Compound & Space group & System & Method & Remark & Computed band-gap energy [eV] & experiment \\
\hline
AgCu2I4 & No. 111 & (110)-plane biaxial strain: +2% & hybrid DFT (HSE06) & - & 0.00 & - \\
Al2GeSe & No. 122 & 4 GPa & DFT-PBEsol & - & 1.00 & - \\
C4H12CdI2N4Se4 & No. 43 & - & HSE06+D3(BJ) & - & 2.99 & - \\
ZrPtS4 & No. 10 & [001] axis strained uniaxially by +0.5% & evGW0@r2SCAN & - & 1.72 & - \\
Zr2Nb3Cr & No. 166 & - & OFR2 & - & 0.00 & - \\
C12H14Cl4N4O2Pt & No. 2 & - & MN15 & - & 4.71 & - \\
Hf2ZrScNb4 & No. 8 & - & hybrid DFT (HSE06) & - & 0.00 & - \\
Cd2La3YO8 & No. 38 & - & hybrid DFT (HSE06) & - & 2.04 & - \\
stannite Cu2CdSnS4 & I-42m & - & DFT-PBEsol & - & 0.00 & band gap 1.38 eV (tetragonal) \\
CoCu11 & C2/m & +3% biaxial strain in the (010) plane & hybrid DFT (HSE06) & - & 0.00 & - \\
CuBiW2O8 & P1 & - & sX-LDA & - & 2.38 & band gap 1.97 eV (powder, band-edge photoluminescence) \\
Li2YScTe4 & No. 10 & - & DFT (LDA) & - & 0.42 & - \\
CuSiO3 & Pmma & -1.6% biaxial strain in the (001) plane & HSE06+D3(BJ) & not the ground state & 3.76 & unstrained CuSiO3 (dehydrated dioptase, R-3): band gap 3.52 eV (powder, 300 K, UV-VIS reflectance) \\
Ga4Al4Se7S & P3m1 & at 1.5 GPa & HSE06+D3 & - & 1.68 & - \\
Cd4Zn4Se7Te & P3m1 & +4.5% shear strain between [11-20] and [0001] & hybrid DFT (HSE06) & - & 0.74 & - \\
Ge3SeTe2 & Pmmn & - & DFT (r2SCAN) & - & 0.41 & - \\
TaMoN & No. 129 & - & hybrid DFT (HSE06) & - & 0.00 & - \\
HfCl4 & P2/c & +2% biaxial strain in the (001) plane, other dimensions held & SCAN & - & 4.38 & - \\
Cu2SnTe3 & No. 44 & (010)-plane biaxial strain: +1% & HISS & doubtful & 0.50 & - \\
TaNbV2C3 & No. 160 & - & hybrid DFT (HSE06) & - & 0.00 & - \\
Y4Co3Pt & P4/mmm & - & DFT-PBEsol & - & 0.00 & - \\
rock-salt HgS & No. 225 & - & rev-vdW-DF2 & - & 0.00 & HgS (α (trigonal)): band gap 2.0 eV \\
Ca2Cu2CoO2S2 & No. 139 & - & DFT-PBEsol & - & 0.00 & - \\
H-type La2Si2O7 & - & [010] axis strained uniaxially by +1.6% & AM05 & - & 4.72 & - \\
Ba3MnSb2O6 & No. 164 & 6 GPa & PBEsol+SOC & - & 0.00 & - \\
SnO & No. 186 & at the lattice parameters of PbO & DD-r2SCANH & - & 2.44 & unstrained SnO (P4/nmm): band gap 0.7 eV \\
CdAuF5 & No. 2 & (001)-plane biaxial strain: -1.5% & DFT-PBEsol & - & 2.10 & - \\
Co7Ni5 & No. 25 & [001] axis strained uniaxially by +2% & DFT (r2SCAN) & - & 0.00 & - \\
Hf2Ni3CuAl2 & P3m1 & at 9 GPa & hybrid DFT (HSE06) & - & 0.00 & - \\
ordered Sn0.5Ge0.5Si2N4 & No. 6 & uniaxially strained by +1% along [100], zero transverse strain & DFT-PBEsol & - & 2.71 & - \\
ordered In0.5Al0.5Te & No. 8 & uniaxially strained by +3% along [100], zero transverse strain & LAK & - & 1.07 & - \\
C4Br2F6Te & C2/c & on the lattice of C4Cl2F6Te & r2SCAN+D3(BJ) & - & 2.74 & - \\